First-principles data

Formula  Space group  Method  Result  lab value
Ca3In2N4  Pnnm  r2SCAN, of the electrons alone, at long wavelengths  refractive index 2.582; birefringence magnitude 0.030  -
hexagonal LiSrBr3  P6_3/mmc  r2SCAN meta-GGA  calculated Eg (direct) 4.57 eV  -
beta-TiCl3  P6_3/mcm  rev-vdW-DF2  mean atomic volume 23.6 Å^3/atom  volume = 24.77 Å³/atom (diffraction)
monoclinic Tl2FeGaSe4  Cm  r2SCAN+rVV10  largest atomic magnetic moment 3.60 μB; magnetization 0.00 T; energy advantage of parallel spin alignment over the best alternative arrangement -40.9 meV per magnetic atom  -